Computed values

Hf3N4 (Fd-3m) / r²SCAN / bulk modulus B0 230 GPa [experiment: Hf3N4 (I-43d): bulk modulus = 227 GPa (powder, compression measurements)]